- BiScTe in P4/nmm: r2SCAN arithmetic mean of the Voigt and Reuss shear moduli 26.89 GPa, E_Hill 70.52 GPa, C11 102.6 GPa, C12 67.10 GPa, C13 28.34 GPa, C33 110.8 GPa
- RuIr5Ta2Ge4 in I4/mmm, +2.4% biaxial strain in (001), no Poisson relaxation: PET-MAD-S 1.6 (machine-learned potential) ΔE vs. the undeformed cell 25.22 meV atom⁻¹, average in-plane normal stress (+ tensile, − compressive) 10.90 GPa
- KZn2BO3F2 in R32: PBEsol θD from elastic constants 271.8 K
- SnSi5N8 in F-43m: PBEsol static k value 13.6
- monoclinic benzene (C6H6) in P2_1/c, +3% biaxial strain in (001), no Poisson relaxation: HSE06+D3 ⟨dNN⟩ 1.084 Å, minimum distance from C to its nearest neighbors 1.083 Å, longest C bond length in the first coordination shell 1.084 Å
- B4NP2As in P3m1, at 10 gigapascals: r2SCAN volume 10.3 Å^3/atom
- Co7Ti5 in P-3m1: SevenNet-l3i5 (machine-learned potential) (remark: without LO-TO splitting) ω_max(Γ) 346 1/cm
- NbFeF6 in Fm-3m: PET-OMat-S (machine-learned potential) (remark: without LO-TO splitting) ω_max(Γ) 623 1/cm
- Cd3PbS4 in Pm: PBEsol (remark: without LO-TO splitting) ω_max(Γ) 298 1/cm
- W2Nb2CN2 in P1: PET-MAD-S 1.6 (machine-learned potential) transverse elastic wave velocity in the polycrystal 3.005 km/s, θD from elastic constants 442.8 K
- Ti4N2O5 in I4cm: PBEsol θD from elastic constants 771.0 K
- Pd2Ni2Fe7Re3 in P4mm: SevenNet-0 (machine-learned potential) (remark: doubtful: it relaxed to a cell whose proportions differ from the given one's by over 8%) arithmetic mean of the Voigt and Reuss shear moduli 48.83 GPa, E_Hill 135.6 GPa, C11 251.0 GPa, C12 149.1 GPa, C13 200.5 GPa, C33 263.2 GPa
- Ru5Rh3 in P2/m, at 4 gigapascals: PBEsol density of states N(E) averaged over approximately EF ± 0.2 eV 0.953 states/eV per atom
- Sn4Ti5Hf in P4/m: PET-OMat-S (machine-learned potential) arithmetic mean of the Voigt and Reuss shear moduli 54.89 GPa, E_Hill 139.9 GPa, C11 172.7 GPa, C12 80.64 GPa, C13 71.38 GPa, C33 144.2 GPa
- Zr4C3P in R-3m: LDA ΔEf -1.06 eV per atom
- D019 SnV3: r2SCAN unit-cell edge length a 5.615 Å, unit-cell edge length c 4.502 Å, mass density 7.335 g/cm³, ⟨dNN⟩ 2.595 Å [lab value: a = 5.694, c = 4.555 Å (diffraction)]
- NiPdCo4 in Cm: PBEsol unit-cell edge length a 8.328 Å, unit-cell parameter b 2.529 Å, unit-cell edge length c 7.034 Å, mass density 9.898 g/cm³, ⟨dNN⟩ 2.437 Å, β angle of the conventional unit cell 114.8 degrees
- delafossite AlAgO2 in R-3m: r2SCAN calculated E_gap 1.87 eV [lab value: band gap 3.2 eV (3-layer polytype, powder, diffuse reflectance)]
- Cd3BeS2Te2 in Pm, -1.5% biaxial strain in the (001) plane: HLE17 calculated direct band gap 1.194 eV
- In3Ga3Sb5As in Pm: r2SCAN+D3(BJ) (remark: doubtful: the gap is so narrow that the bands may be inverted) conduction-band effective mass 0.02 m_e
- YFe2O in Imma, [010] axis strained by -1.5%, remaining dimensions unchanged: PBEsol ⟨dNN⟩ 1.986 Å, minimum distance from O to its nearest neighbors 1.726 Å, longest O bond length in the first coordination shell 1.928 Å
- Cu2ScYO4 in P-3m1: PBEsol wavenumber of the lowest-lying optical phonon at the Brillouin zone centre (negative if imaginary) 42.87 1/cm, orientationally averaged electronic relative permittivity εr,∞ 5.552, directionally averaged long-wavelength refractive index 2.356, birefringence Δn (ne − no) -0.148
- Bi2K6SC4O16 in Fd-3: HSE06 density of states N(E) averaged over approximately EF ± 0.4 eV 0.164 states/eV per atom
- Xe in Im-3m: r2SCAN+D3(BJ) (remark: doubtful) direction-averaged hole mass mh (harmonic mean) 1.599 m_e
- CoV7 in I4/mmm: PBEsol (remark: without LO-TO splitting) ω_max(Γ) 314 1/cm
- Cu5Pt4Co3 in P3m1, uniaxial strain ε = +0.75% along [11-20]: PBEsol density of states N(E) averaged over approximately EF ± 0.4 eV 0.755 states/eV per atom, spin polarisation in the vicinity of the Fermi level -33.15 %, largest atomic spin magnetic moment 1.836 Bohr magnetons, ΔE vs. the undeformed cell 0.636 meV atom⁻¹, uniaxial stress (+ tensile, − compressive) 2.061 GPa
- B2 SrO, at 15 gigapascals: PBEsol conduction-band effective mass 0.45 m_e [lab value: SrO (Fm-3m) at ambient pressure: electron mass 0.77 m_e (polaron, Hall mobility)]
- Ru4CrV5 in P4/mmm: HSE06 calculated E_gap 0.00 eV
- Au2Pt3Ti in Cmmm: HISS calculated E_gap 0.00 eV
- cubic PbCsCl3 in Pm-3m, (001) in-plane biaxial strain of -0.5%: vdW-DF-C09 ΔE vs. the undeformed cell 0.398 meV atom⁻¹, average in-plane normal stress (+ tensile, − compressive) -0.371 GPa
- NiO2F in C222_1: r2SCAN ΔEf -0.85 eV per atom
- La6MoO12 in R-3: r2SCAN+D3(BJ) ΔEf -3.47 eV per atom